Within PET-OMat-S (machine-learned potential), monoclinic Ga3AlP2As2 (Pm, monoclinic) is found to have a V/N of 22.2 Å3/atom.
Experimentally, Pd (Fm-3m) has a volume of 14.71 Å³/atom (diffraction). palladium was studied in MACE-MPA-0 (machine-learned potential), where its V/N equals 15.5 Å3/atom.
Measurements on LiPt (P-6m2) find a volume of 13.62 Å³/atom (diffraction). Within DFT-LDA, hexagonal LiPt (P-6m2, hexagonal) is found to have a V/N of 13.1 Å3/atom.
Within DFT (PBEsol), monoclinic ZnCd4HgS6 (Pm, monoclinic) is found to have a V/N of 23.9 Å3/atom.